* Ag2GeS3 in Cmc21, substitutional bismuth on the germanium site, site fraction 1/6: optB88-vdW calculated largest E_g near the Fermi energy 0.615 eV, calculated HOMO-LUMO energy gap ΔE_HL 0.000 eV [experiment: undoped Ag2GeS3 (Cmc21): band gap = 2.04 eV (powder, UV-vis diffuse reflectance)]
* ReWS4 in Pmmn, freestanding sheet, 3 ML: vdW-DF3-opt2 density of electronic states g(E) within roughly 0.2 eV on either side of the Fermi level 0.450 states/eV per atom
* IrCr4Mo in F-43m, neutral iridium antisite on the chromium site, supercell size: 24 atoms, reference: pure elements: PBEsol formation energy E_f -0.09 eV
* wurtz-stannite CdAg2SiS4, substitutional nickel on the cadmium site, site fraction 1/4: HSE06 calculated largest E_g near the Fermi energy 1.797 eV, calculated HOMO-LUMO energy gap ΔE_HL 1.797 eV, total magnetization of the cell 2 Bohr magnetons, maximum local spin moment 1.633 Bohr magnetons [experiment: undoped CdAg2SiS4 (Pmn21): band gap = 2.56 eV (powder, diffuse reflectance)]
* InPd5Ge in P4/mmm, neutral germanium monovacancy, 28-atom simulation cell: r²SCAN density of electronic states g(E) within roughly 0.4 eV on either side of the Fermi level 0.478 states/eV per atom
* Ag8Pt15IrZr8 in I-4m2: r²SCAN density of electronic states g(E) within roughly 0.4 eV on either side of the Fermi level 0.355 states/eV per atom
* Sn2Au3Mg8 in Cmmm: HSE06 (remark: doubtful: it includes the strain energy of another functional's geometry) formation energy from the elements -0.35 eV atom⁻¹
* In2TlRbI2Cl2 in P2/m: PET-MAD-S 1.6 (machine-learned potential) formation energy from the elements -1.10 eV atom⁻¹